formula; symmetry; case; method; remark; result; observed
Sn2Ge2SSe3; R-3m, #166; biaxially strained by +2.4% in the (0001) plane, cell otherwise fixed; HSEsol; doubtful: the step to a band edge, which was taken from another method's bands, may not hold here; calculated E_gap 0.0 eV; -
Al2GeO5; Pnma, #62; -; rigid-ion Morse (force field); -; bulk modulus B 163 GPa; -
cubic barium lead oxide; -; -; TPSS; doubtful: it includes the strain energy of another functional's geometry; formation energy from the elements -1.8 eV atom⁻¹; -
Sc4AlInN6; Pm, #6; -; PW91; doubtful: it includes the strain energy of another functional's geometry; formation energy from the elements -1.4 eV atom⁻¹; -
TaNb4VN6; P-6; -1% uniaxial strain along [1-100]; LDA; -; calculated E_gap 0.0 eV; -
dinickel germanide; Pnma, #62; (100) biaxial strain, ε = -3%; PBE; -; "longest center-to-vertex distance in the Ge coordination polyhedron 3.107 Å; lattice strain Δd/d0 of the (100) planes 5.604 %"; -
Zn2SSe; R3m, #160; -; r2SCAN; -; volume 21 Å³/atom; -
Cd4Hg2SeS5; P3m1, #156; biaxially strained by +4.5% in the (11-20) plane, cell otherwise fixed; revPBE+D3(BJ); doubtful: it includes the strain energy of another functional's geometry; total energy per atom referenced to zero strain 29.38 meV atom⁻¹; -
Ga4Al4P3As5; Pm, #6; -1.6% [010] uniaxial strain; HSE06@PBE; -; calculated min. direct gap 1.881 eV; -
Li2FeNiO4; I-4m2, #119; (110) biaxial strain, ε = +0.8%; SevenNet-0 (machine-learned potential); -; volume 9 Å³/atom; -
Al2NP; Pmc2_1, #26; -; r2SCAN; without LO-TO splitting; highest Γ-point phonon frequency 673 1/cm; -
arsenous iodide; R-3, #148; -; rev-vdW-DF2; -; volume 37 Å³/atom; volume 40.19 Å³/atom (diffraction)
CoPdNi2Ge4; Pm, #6; -; PBE; doubtful: it includes the strain energy of another functional's geometry; formation energy from the elements -0.2 eV atom⁻¹; -
Si3C5; -; sheet, +1.6% biaxial strain in its plane; LDA; doubtful; electron affinity χ 4.4 eV; -
Mg2CuO3; Immm, #71; -; PBE; -; "a-axis length 3.018 Å; b 4.243 Å; lattice constant c 9.028 Å; density ρ 4.601 g/cm³; mean distance to the closest neighbouring atom 2.118 Å; minimum distance from Mg to its nearest neighbors 2.116 Å"; -
Ba3Ti2ZrO9; Cmmm; -; PBE; -; volume 14 Å³/atom; -